DFT results

- 2H-AlN, at p = 3 GPa: DFT (PBE) cell parameter a 3.116 Å, unit cell dimension c 4.990 Å, density 3.245 g/cm^3, avg. NN distance rNN 1.893 Å, mean bond length between the Al site and its 4 nearest neighbours 1.896 Å [measured: AlN (P63mc) at ambient pressure: density = 3.3 g/cm³ (ceramic, 99% purity); AlN (wurtzite, P63mc) at ambient pressure: a = 3.111, c = 4.978 Å (298 K)]
- RuMoCN (No. 187), at p = 6 GPa: DFT (PBEsol) cell parameter a 2.849 Å, unit cell dimension c 11.05 Å, density 9.541 g/cm^3, avg. NN distance rNN 2.122 Å, smallest first-neighbour distance of nitrogen 2.109 Å, maximum distance from N to its first-shell neighbors 2.196 Å
- ordered Na0.5Li0.5Sn2As2 (No. 10), (001) in-plane biaxial strain of -1.6%: r2SCAN meta-GGA cell parameter a 6.858 Å, unit-cell parameter b 3.934 Å, unit cell dimension c 9.298 Å, density 5.468 g/cm^3, avg. NN distance rNN 2.722 Å, smallest first-neighbour distance of arsenic 2.660 Å
- SnGe3Si2N8 (Pm), +0.5% biaxial strain in the (001) plane: DFT (PBE) cell parameter a 8.007 Å, unit-cell parameter b 3.126 Å, unit cell dimension c 8.070 Å, density 4.708 g/cm^3, avg. NN distance rNN 1.819 Å, smallest first-neighbour distance of nitrogen 1.761 Å
- ordered In0.5Al0.5Sb (No. 8): DFT (PBEsol) cell parameter a 16.63 Å, unit-cell parameter b 4.473 Å, unit cell dimension c 10.67 Å, density 5.028 g/cm^3, avg. NN distance rNN 2.706 Å, β angle of the conventional unit cell 105.9 degrees
- Sr2CrReO6 (Fm-3m): DFT (PBEsol) (remark: doubtful) cell parameter a 7.728 Å, density 7.333 g/cm^3, avg. NN distance rNN 2.078 Å, smallest first-neighbour distance of chromium 1.908 Å, maximum distance from Cr to its first-shell neighbors 1.908 Å [measured: a = 7.815 Å (powder, X-ray diffraction)]
- MgAl2S2Se2 (No. 109), (001) in-plane biaxial strain of +2.4%: DFT (PBEsol) cell parameter a 7.549 Å, unit cell dimension c 10.13 Å, density 3.453 g/cm^3, avg. NN distance rNN 2.459 Å, smallest first-neighbour distance of magnesium 2.447 Å, maximum distance from Mg to its first-shell neighbors 2.542 Å
- ordered W0.75Mo0.25O3 (No. 25): DFT (PBE) cell parameter a 5.348 Å, unit-cell parameter b 10.70 Å, unit cell dimension c 4.020 Å, density 6.059 g/cm^3, avg. NN distance rNN 1.831 Å, smallest first-neighbour distance of oxygen 1.717 Å
- platinum palladium silicide Pt3PdSi4 (No. 6), uniaxially strained by +1.5% along [100]: DFT (PBEsol) cell parameter a 5.642 Å, unit-cell parameter b 3.551 Å, unit cell dimension c 5.941 Å, density 11.22 g/cm^3, avg. NN distance rNN 2.430 Å, smallest first-neighbour distance of platinum 2.423 Å
- ordered Mg0.2Cd0.8O (No. 8), uniaxially strained by +1% along [010]: DFT (PBEsol) cell parameter a 11.62 Å, unit-cell parameter b 3.514 Å, unit cell dimension c 8.583 Å, density 6.059 g/cm^3, avg. NN distance rNN 2.102 Å, smallest first-neighbour distance of oxygen 1.972 Å
- Cu2CdSnO4 (P-3m1), +0.75% biaxial strain in the (0001) plane: DFT (PBEsol) cell parameter a 3.437 Å, unit cell dimension c 11.42 Å, density 5.999 g/cm^3, avg. NN distance rNN 1.900 Å, smallest first-neighbour distance of oxygen 1.752 Å, maximum distance from O to its first-shell neighbors 1.847 Å
- Mn2AsPS6, freestanding sheet: r2SCAN meta-GGA cell parameter a 6.162 Å, avg. NN distance rNN 2.246 Å, separation of the outermost nuclei along the surface normal 3.062 Å, smallest first-neighbour distance of manganese 2.407 Å, maximum distance from Mn to its first-shell neighbors 2.595 Å
- ordered In0.5Ga0.5As0.75Sb0.25 (No. 6): DFT (PBEsol) cell parameter a 5.965 Å, unit-cell parameter b 4.218 Å, unit cell dimension c 8.505 Å, density 5.553 g/cm^3, avg. NN distance rNN 2.528 Å, β angle of the conventional unit cell 90.09 degrees
- Zn2SeTe (R3m), -2% uniaxial strain along [0001]: DFT (PBEsol) cell parameter a 4.166 Å, unit cell dimension c 19.88 Å, density 5.623 g/cm^3, avg. NN distance rNN 2.479 Å, smallest first-neighbour distance of selenium 2.420 Å, maximum distance from Se to its first-shell neighbors 2.500 Å
- GeSi4C5 (I-4): DFT (PBEsol) cell parameter a 6.966 Å, unit cell dimension c 4.408 Å, density 3.805 g/cm^3, avg. NN distance rNN 1.897 Å, smallest first-neighbour distance of carbon 1.887 Å, maximum distance from C to its first-shell neighbors 1.979 Å
- ordered W0.5Mo0.5O3 (No. 123), at p = 12 GPa: r2SCAN meta-GGA cell parameter a 3.737 Å, unit cell dimension c 7.474 Å, density 5.978 g/cm^3, avg. NN distance rNN 1.867 Å, smallest first-neighbour distance of tungsten 1.869 Å, maximum distance from W to its first-shell neighbors 1.872 Å